Calculated properties

At the PET-MAD-S 1.6 (machine-learned potential) level, hexagonal Y$_2$InGaS$_6$ in P$\bar{6}$m2 (at 6 GPa) shows a cell volume per atom of 22.2 Å³/atom. According to PBEsol, tetragonal Cu$_3$Mg$_2$CdSb$_4$ in P$\bar{4}$2m has a cell volume per atom of 23.9 Å³/atom. At the PBEsol level, orthorhombic Cu$_4$Mn$_4$PAs$_3$ in Amm2 (+2% (001) biaxial strain) (remark: not the ground state) shows a cell volume per atom of 13.3 Å³/atom. At the r2SCAN level, Si shows a cell volume per atom of 20.2 Å³/atom. When it is measured, the volume is 20.02 Å³/atom (diffraction). At the r2SCAN level, brownmillerite Sr$_2$In$_2$O$_5$ (uniaxially strained by +0.8% along [100]) shows a cell volume per atom of 15.7 Å³/atom. In the lab, unstrained Sr2In2O5 (Ima2) shows a volume of 15.46 Å³/atom (diffraction). At the CHGNet 0.3.0 (machine-learned potential) level, rhombohedral ZrMoC$_2$ in R$\bar{3}$m (uniaxially strained by -2.4% along [0001]) shows a cell volume per atom of 11.6 Å³/atom. According to PBE, Hf$_2$InC MAX phase has a cell volume per atom of 17.8 Å³/atom. According to r2SCAN+rVV10, cubic Ru in Fm$\bar{3}$m has a cell volume per atom of 13.5 Å³/atom. In experiments on Ru (P63/mmc), the volume is 13.57 Å³/atom (diffraction). At the PET-OMat-S+D3(BJ) (machine-learned potential) level, rhombohedral BaSrTi$_2$O$_6$ in R3m (+1% (0001) biaxial strain) shows a cell volume per atom of 12.8 Å³/atom. According to PET-OMat-S+D3(BJ) (machine-learned potential), WMoS2Se2 in P3m1 has a cell volume per atom of 18.6 Å³/atom. At the PBEsol level, trigonal Ga$_2$AlN$_2$As in P3m1 shows a cell volume per atom of 14.1 Å³/atom. According to vdW-DF-cx, rhombohedral MoSTe in R3m has a cell volume per atom of 20.8 Å³/atom. According to SevenNet-l3i5 (machine-learned potential), chalcopyrite ZnGeAs2 in I-42d (+1.5% biaxial strain in the (001) plane) has a cell volume per atom of 23.8 Å³/atom. In the lab, unstrained ZnGeAs2 (I-42d) shows a volume of 22.40 Å³/atom (diffraction). At the PET-OMAD-S (machine-learned potential) level, tetragonal K$_2$PdCl$_4$ in P4/mmm (+2.4% (100) biaxial strain) shows a cell volume per atom of 29.7 Å³/atom. When unstrained K2PdCl4 (P4/mmm) is measured, the volume is 28.77 Å³/atom (diffraction). According to LDA, monoclinic Ag$_3$Cu$_3$Sn$_2$ in Pm (uniaxially strained by -1.5% along [010]) has a cell volume per atom of 15.5 Å³/atom. According to PBE+D3(BJ), trigonal TaSSe in P$\bar{3}$m1 (P$\bar{3}$m1 configuration, 10% heteroatomic pairs) has a cell volume per atom of 19.8 Å³/atom. At the rVV10 level, trigonal GeGa$_3$SbSe$_7$ in P3m1 shows a cell volume per atom of 24.1 Å³/atom. At the GFN1-xTB (tight binding) level, InGa3O6 in Cm (+0.75% uniaxial strain along [010]) shows a cell volume per atom of 11.9 Å³/atom. At the PET-OMat-S (machine-learned potential) level, trigonal TaWCN in P3m1 shows a cell volume per atom of 10.8 Å³/atom. At the PBEsol level, monoclinic VTi$_2$ZrN$_4$ in P2/m (-1% (010) biaxial strain) shows a cell volume per atom of 9.7 Å³/atom. According to GFN1-xTB (tight binding), MoSeS in P-6m2 (+1.5% biaxial strain in the (0001) plane) (remark: doubtful: it relaxed to a cell whose proportions differ from the given one's by over 8%) has a cell volume per atom of 19.6 Å³/atom. According to GFN1-xTB (tight binding), Al5GaP6 in P31m has a cell volume per atom of 21.6 Å³/atom. At the CHGNet 0.3.0 (machine-learned potential) level, trigonal GeSi$_5$C$_6$ in P3m1 (uniaxially strained by -1.5% along [11$\bar{2}$0]) shows a cell volume per atom of 10.7 Å³/atom. At the SevenNet-l3i5 (machine-learned potential) level, tetragonal HfZrGe$_2$O$_8$ in I$\bar{4}$m2 (-4.5% (001) biaxial strain) shows a cell volume per atom of 11.3 Å³/atom. According to r2SCAN, tetragonal Ge$_2$Sn$_2$Se$_3$S in I4/mmm (at 1 GPa) has a cell volume per atom of 23.8 Å³/atom. At the MACE-MPA-0 (machine-learned potential) level, trigonal In$_2$BP$_3$ in P3m1 shows a cell volume per atom of 21.6 Å³/atom. At the PW91 level, beta-cristobalite SiO$_2$ in Fd$\bar{3}$m (+2% (110) biaxial strain) shows a cell volume per atom of 18.1 Å³/atom. When unstrained SiO2 (Fd-3m) is measured, the volume is 15.04 Å³/atom (diffraction). According to PET-OMAD-S+D3(BJ) (machine-learned potential), monoclinic SnPtS$_4$ in P2/m (+1% (001) biaxial strain) has a cell volume per atom of 18.8 Å³/atom. According to rSCAN, monoclinic SnGe$_2$Si$_3$N$_8$ in C2 has a cell volume per atom of 11.0 Å³/atom. At the PBE level, orthorhombic YTaO$_4$ in Cmmm shows a cell volume per atom of 13.4 Å³/atom. As measured, YTaO4 (P2/c) has a volume of 12.22 Å³/atom (diffraction). At the PBE level, Heusler VNi$_2$Sn shows a cell volume per atom of 13.8 Å³/atom. In experiments on VNi2Sn (Fm-3m), the volume is 13.74 Å³/atom (diffraction). According to PBEsol, hexagonal TaNbVN$_3$ in P$\bar{6}$ (+1% (11$\bar{2}$0) biaxial strain) has a cell volume per atom of 10.6 Å³/atom.